First-principles data

compound	symmetry	system	measured	functional	remark	result
Be2SnSiP4	I-4	-	-	SCAN+rVV10	-	directionally averaged hole effective mass (harmonic mean) 0.268 m_e
UNi4Sn	F-43m	neutral Ni-on-Sn antisite, 24-atom cell, from the pure elements	-	DFT-PBEsol	-	ΔE_f -0.77 eV
Ta3Sn	P4/mmm	neutral Sn-on-Ta antisite (site 1 of 2), 32-atom cell	-	r2SCAN+SOC	-	electronic density of states near the Fermi level (within about 0.4 eV) 0.598 states/eV per atom
Y2NiPd7P4	C2/m	far pair	-	BLYP	-	electronic density of states near the Fermi level (within about 0.4 eV) 0.426 states/eV per atom
ordered In0.5Ga0.5P0.75As0.25	Fmm2	neutral interstitial oxygen atom, 32-atom cell, from the pure elements	-	DFT-r2SCAN	-	ΔE_f -1.58 eV
Al8N4P2SbAs	Pm	-	-	TM	doubtful: it includes the strain energy of another functional's geometry	mixing energy relative to Al4N2PAs and Al4N2PSb in the R3m structure 43.97 meV/atom
CrB-type VB	-	-	volume 9.43 Å³/atom (diffraction)	PET-OMAD-S (machine-learned potential)	-	average volume per atom 8.9 Å^3/atom
V8Pt	-	(101) thin film, about 11 Å thick ({310} on the underlying cubic axes), with Ta for the outermost V	-	DFT-r2SCAN	-	E_vac − E_F 3.83 eV
RuIr2	Immm	-	-	r2SCAN+rVV10	-	calculated bandgap 0.00 eV
Ti2VGe6	C222	neutral Ge vacancy (next to 5 Ge, 4 Ti and 1 V), 36-atom cell, from the pure elements	-	DFT-PBEsol	-	ΔE_f 2.16 eV
Fe5Co6Al	-	(001) thin film, about 12 Å thick ({110} on the underlying cubic axes)	-	DFT-PBEsol	-	E_vac − E_F 5.06 eV
NbWPd2Si2(010)	P2_1/m	3.7 Å film	-	vdW-DF-cx	doubtful: it includes the strain energy of another functional's geometry	surface energy 2.42 J/m2